Relaxed structures from a DFT study of B on Se's site in As2Se3 (P21/c)

They can include metastable forms and reference structures, such as a clean host or a free molecule. Learned potentials proposed many of the starting structures, and made any amorphous part.

A periodic cell (As24BSe35, charge +1), relaxed in r2SCAN+rVV10 with forces of up to 0.17 eV/Å left:
60
Lattice="0 9.9959 0 0.1042 0 12.0943 12.9675 0 0.0064" pbc="T T T"
As 3.797 6.756 0.18
As 8.118 6.791 0.186
As 12.451 6.762 0.231
Se 0.148 8.825 1.231
Se 4.449 8.813 1.223
Se 8.712 8.838 1.272
Se 1.667 2.035 1.408
Se 6.244 2.096 1.503
Se 10.711 1.906 1.599
Se 2.297 5.893 1.893
Se 6.603 5.905 1.889
Se 10.869 5.958 1.92
As 12.829 3.2 2.439
As 1.719 8.016 2.889
As 6 8.014 2.899
As 10.29 8.057 2.928
As 4.853 3.126 3.212
As 9.227 2.985 3.283
Se 4.141 0.997 4.095
Se 8.622 0.875 4.218
B 12.815 2.814 4.437
Se 0.278 7.039 4.595
Se 4.603 6.964 4.609
Se 8.951 6.974 4.658
Se 1.594 3.763 4.897
Se 6.487 3.787 4.884
Se 10.943 3.703 4.991
As 11.854 1.565 5.764
As 2.629 1.746 5.817
As 7.048 1.691 5.913
As 1.73 8.157 6.22
As 6.008 8.189 6.206
As 10.363 8.199 6.252
Se 2.382 6.101 7.249
Se 10.994 6.149 7.311
Se 6.675 6.157 7.282
Se 4.136 2.838 7.389
Se 8.482 2.851 7.526
Se 12.833 2.784 7.613
Se 4.493 9.024 7.919
Se 8.823 9.059 7.94
Se 0.246 9.005 7.956
As 3.916 6.917 8.946
As 12.586 6.905 8.971
As 8.229 6.958 8.956
As 2.811 1.836 9.187
As 11.299 1.787 9.204
As 7.109 1.903 9.305
Se 2.235 4.001 10.049
Se 10.772 3.982 10.152
Se 6.574 4.06 10.261
Se 2.498 7.945 10.652
Se 11.173 7.942 10.674
Se 6.824 7.992 10.666
Se 12.896 1.096 10.878
Se 4.362 1.168 10.928
Se 8.676 1.147 11.015
As 0.634 3.235 11.676
As 4.973 3.26 11.929
As 9.359 3.262 11.935

A periodic cell (As24BSe35, atomic moments summing to 0.6 μB), relaxed in r2SCAN+rVV10 with forces of up to 0.14 eV/Å left:
60
Lattice="0 9.9959 0 0.1042 0 12.0943 12.9675 0 0.0064" pbc="T T T"
As 3.847 6.774 0.103
As 8.103 6.752 0.116
As 12.463 6.801 0.145
Se 4.504 8.828 1.151
Se 8.739 8.806 1.159
Se 0.186 8.851 1.183
Se 2.009 1.998 1.389
Se 10.453 1.992 1.508
Se 6.125 2.08 1.49
Se 2.324 5.924 1.779
Se 6.603 5.896 1.837
Se 10.932 5.954 1.842
As 1.765 8.039 2.82
As 6.038 8.014 2.838
As 10.311 8.054 2.841
As 0.47 2.882 3.029
As 4.685 3.033 3.227
As 9.211 2.99 3.341
Se 4.079 0.842 4.098
Se 8.543 0.864 4.256
Se 4.625 6.961 4.538
Se 0.294 7.1 4.534
Se 1.761 4.171 4.583
Se 8.961 7.002 4.575
Se 6.262 3.73 4.914
Se 10.872 3.742 4.9
B 1.016 2.363 4.988
As 2.528 1.222 5.883
As 7.002 1.684 5.932
As 12.137 1.892 5.85
As 1.797 8.12 6.212
As 6.02 8.166 6.161
As 10.342 8.261 6.178
Se 2.343 6.018 7.249
Se 6.708 6.124 7.205
Se 11.006 6.197 7.206
Se 3.793 2.754 7.319
Se 8.433 2.896 7.508
Se 12.784 3.128 7.802
Se 4.477 8.947 7.874
Se 0.283 9.014 7.901
Se 8.805 9.062 7.894
As 3.929 6.833 8.897
As 8.248 6.935 8.891
As 12.57 6.92 8.901
As 2.577 1.875 9.235
As 6.99 1.97 9.242
As 11.261 2.024 9.331
Se 2.129 4.047 10.199
Se 6.394 4.093 10.213
Se 10.661 4.123 10.351
Se 2.534 7.924 10.575
Se 6.818 7.963 10.583
Se 11.181 7.991 10.606
Se 4.259 1.152 10.854
Se 8.519 1.177 10.95
Se 12.829 1.195 10.988
As 4.841 3.23 11.899
As 0.645 3.241 11.954
As 9.139 3.225 12.035

A periodic cell (As24BSe35, charge +3), relaxed in r2SCAN+rVV10 with forces of up to 0.14 eV/Å left:
60
Lattice="0 9.9959 0 0.1042 0 12.0943 12.9675 0 0.0064" pbc="T T T"
As 3.917 6.666 0.021
As 8.158 6.746 0.075
As 12.468 6.749 0.32
Se 0.412 8.896 1.143
Se 4.579 8.792 1.15
Se 8.543 8.867 1.17
Se 2.106 1.761 1.296
Se 6.207 2.099 1.475
Se 10.422 2.115 1.462
Se 6.713 5.849 1.857
Se 2.522 6.014 1.938
Se 10.857 6.075 1.971
As 6.403 8 2.819
As 10.216 8.223 2.846
As 2.966 8.166 2.946
As 0.514 1.309 3.095
B 0.753 9.2 3.078
As 4.728 2.98 3.21
As 9.11 3.102 3.22
Se 4.509 0.81 4.259
Se 8.507 1.015 4.263
Se 0.254 7.783 4.374
Se 4.681 7.023 4.53
Se 8.883 7.173 4.59
Se 10.961 3.813 4.684
Se 1.438 2.755 4.778
Se 6.283 3.898 4.837
As 6.978 1.893 5.948
As 2.918 1.404 6.041
As 10.276 8.413 6.243
As 10.76 2.2 6.345
As 6.022 8.39 6.263
As 1.61 8.54 6.312
Se 2.126 6.292 7.012
Se 6.683 6.252 7.138
Se 10.938 6.304 7.189
Se 3.974 3.129 7.43
Se 8.486 3.192 7.464
Se 12.48 3.157 7.687
Se 4.463 8.998 7.99
Se 8.721 9.163 7.956
Se 0.073 9.184 8.058
As 3.768 6.798 8.74
As 8.223 6.979 8.872
As 12.501 6.986 8.927
As 2.713 2.05 9.226
As 6.946 2.061 9.25
As 11.214 2.068 9.473
Se 6.433 4.21 10.214
Se 2.138 4.117 10.328
Se 10.671 4.199 10.413
Se 2.522 7.856 10.593
Se 6.771 7.915 10.601
Se 4.455 1.255 10.763
Se 11.194 7.956 10.77
Se 8.456 1.275 10.934
Se 12.867 1.233 10.982
As 4.936 3.3 11.926
As 9.074 3.334 12.024
As 0.686 3.192 12.08

A periodic cell (As24BSe35, charge +2, atomic moments summing to 0.6 μB), relaxed in r2SCAN+rVV10 with forces of up to 0.20 eV/Å left:
60
Lattice="0 9.9959 0 0.1042 0 12.0943 12.9675 0 0.0064" pbc="T T T"
As 3.815 6.733 0.085
As 8.155 6.79 0.121
As 12.445 6.761 0.311
Se 8.662 8.891 1.145
Se 0.041 8.962 1.118
Se 2.11 1.756 1.242
Se 4.443 8.819 1.256
Se 10.415 2.172 1.445
Se 6.211 2.108 1.495
Se 6.673 5.895 1.866
Se 2.336 6.101 1.929
Se 10.82 6.03 1.959
As 10.244 8.197 2.848
As 6.313 7.986 2.928
As 0.507 1.287 3.031
As 2.763 8.241 3.002
B 0.825 9.168 2.97
As 4.735 2.978 3.244
As 9.107 3.138 3.217
Se 4.505 0.782 4.249
Se 8.53 1.022 4.223
Se 0.204 7.807 4.356
Se 4.889 6.98 4.649
Se 8.89 7.176 4.615
Se 10.958 3.836 4.68
Se 1.417 2.7 4.755
Se 6.285 3.863 4.896
As 7.019 1.837 5.942
As 2.905 1.355 6.024
As 10.315 8.405 6.245
As 1.642 8.487 6.239
As 10.767 2.194 6.317
As 6.158 8.315 6.316
Se 2.197 6.262 6.976
Se 6.821 6.22 7.239
Se 10.961 6.288 7.173
Se 3.969 3.083 7.416
Se 8.509 3.147 7.459
Se 12.474 3.156 7.679
Se 4.5 8.988 7.956
Se 0.155 9.167 8.033
Se 8.824 9.183 8.005
As 3.781 6.824 8.753
As 12.548 6.971 8.894
As 8.322 7.014 8.959
As 2.74 2.009 9.232
As 6.925 2.051 9.258
As 11.178 2.089 9.457
Se 6.409 4.213 10.203
Se 2.164 4.1 10.288
Se 10.647 4.226 10.395
Se 2.488 7.901 10.56
Se 6.787 7.934 10.621
Se 11.202 7.934 10.68
Se 4.507 1.23 10.761
Se 8.444 1.29 10.947
Se 12.841 1.259 10.946
As 4.933 3.292 11.933
As 0.714 3.199 12.047
As 9.043 3.371 12.008

A periodic cell (As24BSe35, charge +4, atomic moments summing to 0.7 μB), relaxed in r2SCAN+rVV10:
60
Lattice="0 9.9959 0 0.1042 0 12.0943 12.9675 0 0.0064" pbc="T T T"
As 3.91 6.672 0.026
As 8.148 6.773 0.062
As 12.487 6.768 0.298
Se 0.447 8.895 1.148
Se 4.564 8.793 1.164
Se 8.53 8.88 1.183
Se 2.053 1.869 1.333
Se 6.233 2.101 1.465
Se 10.439 2.141 1.478
Se 6.717 5.855 1.844
Se 2.517 6.011 1.944
Se 10.876 6.103 1.95
As 6.401 7.993 2.823
As 10.211 8.231 2.847
As 2.976 8.136 2.97
As 0.452 1.25 3.103
B 0.767 9.142 3.09
As 4.771 2.986 3.212
As 9.116 3.135 3.227
Se 8.511 1.028 4.242
Se 4.515 0.816 4.263
Se 0.238 7.737 4.386
Se 4.695 6.995 4.54
Se 8.89 7.175 4.592
Se 1.429 2.735 4.724
Se 10.948 3.849 4.706
Se 6.289 3.904 4.855
As 6.997 1.884 5.939
As 2.903 1.386 6.023
As 10.287 8.41 6.239
As 10.765 2.2 6.328
As 6.012 8.385 6.271
As 1.614 8.5 6.306
Se 2.114 6.258 7.02
Se 6.679 6.251 7.153
Se 10.954 6.314 7.211
Se 3.941 3.092 7.433
Se 8.486 3.193 7.47
Se 12.503 3.14 7.674
Se 8.732 9.183 7.94
Se 4.442 9.002 7.988
Se 0.099 9.21 8.047
As 3.761 6.8 8.734
As 8.225 7.008 8.866
As 12.535 7.014 8.92
As 2.673 2.028 9.246
As 6.993 2.057 9.246
As 11.224 2.047 9.46
Se 6.425 4.197 10.199
Se 2.102 4.106 10.331
Se 10.7 4.185 10.395
Se 2.521 7.85 10.588
Se 6.765 7.936 10.588
Se 4.392 1.239 10.799
Se 11.2 7.961 10.761
Se 8.489 1.287 10.944
Se 12.858 1.216 10.994
As 4.953 3.287 11.921
As 9.101 3.351 12.023
As 0.611 3.228 12.065
